Simulation summary

compound, space group, case, theory, remark, result, experiment
CdZnS2, "P3m1, No. 156", -2% (11-20) biaxial strain, GGA-PBE, -, energy difference ΔE with respect to the unstrained lattice 5.295 meV per atom; half-trace of the in-plane stress tensor (compression negative) -1.848 GPa, -
TaNb3Se6, Pm, -1% biaxial strain in the (001) plane, GGA-PBE, -, volume per atom 20.4 Å³/atom, -
Sn3SSeTe, "P3m1, No. 156", -, PET-OMat-S (machine-learned potential), without LO-TO splitting, highest Γ-point phonon frequency 182 cm⁻¹, -
InAlO3, "I4/mcm, No. 140", -, GGA-PBEsol, -, minimum optical phonon frequency ω_min at the Γ point (imaginary modes negative) -274.5 cm⁻¹, -
CuGaSiO4, "Cc, No. 9", -, HSE, -, calculated smallest direct gap 2.307 eV, -
AuCu2Sn, Amm2, -0.5% biaxial strain in the (001) plane, LDA, -, electronic density of states near the Fermi level (within about 0.2 eV) 0.285 states/eV per atom, -
α-calcium pentafluoroaluminate, "C2/c, No. 15", sheared by +1.5% between the [001] and [010] axes, PBE+D3(BJ), -, effective mass of electrons 0.57 mₑ, -
GeSi3C4, "R3m, No. 160", -, GGA-PBEsol, -, electronic density of states near the Fermi level (within about 0.2 eV) 0.096 states/eV per atom, -
Ge3Si, P3m1, -, GGA-PBEsol, -, volume per atom 22.2 Å³/atom, -
Pb2CdS3, "P-3m1, No. 164", -, GGA-PBE, -, volume per atom 24.9 Å³/atom, -
InGa2As3, Imm2, -, MACE-MPA-0 (machine-learned potential), -, volume per atom 25.7 Å³/atom, -
W3ZrSe8, P-6m2, -, PBE+D3(BJ), without LO-TO splitting, highest Γ-point phonon frequency 294 cm⁻¹, -
W2MoSi6, "C222, No. 21", "+2.4% equibiaxial strain in (100), other strain components zero", HSE, -, calculated smallest direct gap 0.979 eV, -
FeCoPtNi, "Pmm2, No. 25", -, GGA-PBEsol, -, largest atomic spin magnetic moment 2.749 μB, -
fluorite calcium difluoride, -, "+1% equibiaxial strain in (111), other strain components zero", LDA, without LO-TO splitting, highest Γ-point phonon frequency 330 cm⁻¹, "unstrained CaF2 (fluorite, Fm-3m): highest zone-centre phonon = 323 cm⁻¹ (single crystal, 300 K, Raman spectroscopy)"
Li2TiMoO6, "P4/mmm, No. 123", at 20 GPa, WC, doubtful, electronic density of states near the Fermi level (within about 0.2 eV) 0.070 states/eV per atom, -
PbB2CGe, "Ima2, No. 46", at 6 GPa, GGA-PBEsol, -, calculated bandgap energy 0.00 eV, -
SiGe, R3m, -, GGA-PBE, -, reciprocal of the direction-averaged inverse hole effective mass 0.143 mₑ, -
Be5ZnO6, "Cm, No. 8", -1% (001) biaxial strain, GGA-PBE, -, calculated bandgap energy 4.08 eV, -
Mo3SnS8, "P-6m2, No. 187", -, LDA, -, electronic density of states near the Fermi level (within about 0.4 eV) 0.087 states/eV per atom, -
RbLiTa2O6, "R32, No. 155", at 20 GPa, GGA-PBEsol, -, effective mass of electrons 0.48 mₑ, -
Pb7S4Se3, "R-3m, No. 166", "ordered, space group R-3m, 14% unlike pairs", GGA-PBE, -, relative energy vs. the R-3m ordering with 29% heteroatomic pairs -0.046 meV per atom, -
Pt5Al3, "Pbam, No. 55", +1.2% (001) biaxial strain, GGA-PBEsol, -, electronic density of states near the Fermi level (within about 0.4 eV) 0.270 states/eV per atom; energy difference ΔE with respect to the unstrained lattice 3.232 meV per atom; half-trace of the in-plane stress tensor (compression negative) 2.960 GPa, -
Ti2MoWCN, "Imm2, No. 44", +0.5% (001) biaxial strain, optB88-vdW, -, volume per atom 12.7 Å³/atom, -